crystal  symmetry  case  measured  functional  remark  result
MnBi2Te4  -  free-standing 2D crystal  -  HSE06  -  EA 3.76 eV
B1 NaBr  -  +3% [001] uniaxial strain  -  PBEsol+D3(BJ)  -  strain energy E_s 3.369 meV per atom; axial stress under uniaxial loading (tensile positive) 1.392 GPa
CdHgSe2  P-4m2  (001) biaxial strain, ε = -1%  -  WC  -  lowest zone-center optical phonon frequency (negative if imaginary) 23.95 cm-1
Cu5CoSn2  Pmm2  at 2.5 GPa  -  PBEsol  -  computed E_gap 0.00 eV
β-Si3N4  -  at a pressure of 16 GPa  Si3N4 (P63/m) at ambient pressure: highest zone-centre phonon = 1047 cm⁻¹ (Raman)  non-SCC DFTB (tight binding)  without LO-TO splitting  maximum zone-center phonon frequency (no LO-TO splitting) 1273 cm-1
HfCo3Si4  Pm  -  -  PBEsol  -  electronic density of states near the Fermi level (within about 0.4 eV) 0.477 states/eV per atom
cubic Na3SbS4  -  under +2.25% shear between [001] and [110]  -  GW (G0W0 from PBE)  -  computed min. direct gap 3.392 eV
Mg2SnSiN4  I-4  (001) biaxial strain, ε = +2%  -  PET-OMAD-S+D3(BJ) (machine-learned potential)  -  strain energy E_s 3.141 meV per atom; mean in-plane stress (negative in compression) 2.190 GPa
AlBN2  P-4m2  -  -  PBE  -  theoretical density 3.335 g/cm^3; average nearest-neighbour interatomic distance 1.702 Å; unit-cell parameter a 2.813 Å; c-axis lattice parameter 4.142 Å; mean distance between the boron site and the 4 closest atoms 1.653 Å
B11 TiCu  -  -  a = 3.12, c = 5.92 Å (B11); TiCu (amorphous): density = 6.25 g/cm³  PBEsol  -  unit-cell parameter a 3.077 Å; c-axis lattice parameter 5.842 Å; theoretical density 6.691 g/cm^3; average nearest-neighbour interatomic distance 2.565 Å
BiSb  P2/m  -  -  HSE06  -  computed E_gap 0.00 eV
SiC  P3m1  -  SiC (cubic, beta, F-43m): formation enthalpy = -65.3 kJ/mol (298.15 K)  PET-OMat-S (machine-learned potential)  -  ΔE_f -0.26 eV/atom
WVS4  P-3m1  (0001) biaxial strain, ε = +2%  -  PBE+D3(BJ)  -  electronic density of states near the Fermi level (within about 0.4 eV) 0.270 states/eV per atom; spin polarisation in the vicinity of the Fermi level -24.18 %; maximum local spin moment 0.749 Bohr magnetons; strain energy E_s 10.49 meV per atom; mean in-plane stress (negative in compression) 5.005 GPa
HfVN2  P4/mmm  -  -  LDA  doubtful  spin polarisation in the vicinity of the Fermi level 19.96 %; maximum local spin moment 0.403 Bohr magnetons
RuPtNi2Ge4  Pm  -  -  PBEsol  -  electronic density of states near the Fermi level (within about 0.2 eV) 0.308 states/eV per atom
Mn2STe  R-3m  -  -  PBE  doubtful  electronic density of states near the Fermi level (within about 0.2 eV) 0.223 states/eV per atom